{"compound": "PbHfO₃ (lead hafnate)", "space_group": "R3c, no. 161", "expt.": "PbHfO3 (Pbam): volume = 13.97 Å³/atom (diffraction)", "method": "PBE", "V/N [Å³/atom]": 14.6}
{"compound": "AlNiTi", "space_group": "Cmcm, no. 63", "method": "r2SCAN", "V/N [Å³/atom]": 13.8}
{"compound": "LaPd2Ge2", "space_group": "I4/mmm", "method": "r2SCAN", "V/N [Å³/atom]": 19.6}
{"compound": "CrW₃", "space_group": "Pm3̄n, no. 223", "method": "PBE", "ρ_calc [g cm⁻³]": 16.44, "E_compound − E_competing phases [meV atom⁻¹]": 106, "cohesive energy of the solid [eV/atom]": 7.22, "electronic DOS g(EF) [per eV per atom]": 0.38}
{"compound": "LiBePO₄ (lithium beryllium phosphate)", "space_group": "Pc, no. 7", "method": "HSE06", "theoretical minimum direct band gap [eV]": 8.42, "ρ_calc [g cm⁻³]": 2.67, "E_compound − E_competing phases [meV atom⁻¹]": 7}
{"compound": "Ag₃K₂CsP₂", "space_group": "R3̄m, no. 166", "method": "r2SCAN", "magnetic moment [μB per atom]": 0.00}
{"compound": "ReNiBa₂O₆", "space_group": "Fm3̄m, no. 225", "method": "r2SCAN", "V/N [Å³/atom]": 13.0}
{"compound": "NbCrSr₂O₆", "space_group": "Fm3̄m, no. 225", "method": "r2SCAN+rVV10", "formation energy [eV/atom]": -3.15}
{"compound": "Cr₃RbO₈", "space_group": "C2/m, no. 12", "method": "r2SCAN+rVV10", "elastic shear modulus [GPa]": 23, "modulus of elasticity in tension [GPa]": 57}
{"compound": "V₂PaO₆", "space_group": "P3̄1m, no. 162", "method": "r2SCAN", "V/N [Å³/atom]": 11.6}
{"compound": "AuInTe2", "space_group": "I-42d", "method": "HSE06+D3", "V/N [Å³/atom]": 31.6}
{"compound": "FeCuBr₄", "space_group": "P4̄2c, no. 112", "method": "r2SCAN+U+rVV10", "theoretical minimum direct band gap [eV]": 1.10}
{"compound": "EuSr₂SbO₆", "space_group": "R3̄, no. 148", "system": "U: 5, valence: 3", "method": "r2SCAN+U, with Eu³⁺ and U = 5 eV", "band gap calculated using r²SCAN+U with explicit 4f electrons [eV]": 2.53}
{"compound": "Mo₂Na₃Cl₉", "space_group": "R32, no. 155", "method": "PBE", "ρ_calc [g cm⁻³]": 2.58, "E_compound − E_competing phases [meV atom⁻¹]": 24, "cohesive energy of the solid [eV/atom]": 3.36}
{"compound": "Na₃BSe₃", "space_group": "P6₃/m, no. 176", "method": "r2SCAN", "incompressibility [GPa]": 18}
{"compound": "CsCoO₄B", "space_group": "P1, no. 1", "method": "r2SCAN+U", "theoretical band-gap energy [eV]": 1.66}
{"compound": "Cu₂B₂O₅", "space_group": "P1̄, no. 2", "method": "r2SCAN", "site magnetic moment (max.) [μ_B]": 0.70, "μ0M [T]": 0.00, "energy advantage of parallel spin alignment over the best alternative arrangement [meV per magnetic atom]": -13}
{"compound": "SnNiNa", "space_group": "P2₁/c, no. 14", "method": "r2SCAN", "ρ_calc [g cm⁻³]": 5.06, "E_compound − E_competing phases [meV atom⁻¹]": 207, "cohesive energy of the solid [eV/atom]": 3.01, "electronic DOS g(EF) [per eV per atom]": 0.40}
{"compound": "VOCl₂ (vanadium oxydichloride)", "space_group": "Imm2, no. 44", "method": "PBEsol", "bandwidth W of the frontier d manifold [eV]": 4.50, "largest hopping integral in the frontier d bands [eV]": 0.459, "spread of the on-site energies of the frontier d orbitals [eV]": 2.92}
{"compound": "NbTiCl", "space_group": "P3̄m1, no. 164", "method": "vdW-DF-cx", "formation energy [eV/atom]": -0.78}
{"compound": "Re₃VZr₂", "space_group": "P6₃/mmc, no. 194", "method": "r2SCAN", "elastic shear modulus [GPa]": 72, "modulus of elasticity in tension [GPa]": 197}
{"compound": "Pt₂YKAs₂", "space_group": "P6₃/mmc, no. 194", "system": "non-spin-polarized", "method": "r2SCAN", "ρ_calc [g cm⁻³]": 7.95, "cohesive energy of the solid [eV/atom]": 4.66, "electronic DOS g(EF) [per eV per atom]": 0.53}
{"compound": "Li₄₇N₁₁Te₇", "space_group": "Cm, no. 8", "method": "HSE06", "theoretical minimum direct band gap [eV]": 3.19}
{"compound": "TlLi₅S₄", "space_group": "R3̄m, no. 166", "method": "r2SCAN", "formation energy [eV/atom]": -1.17}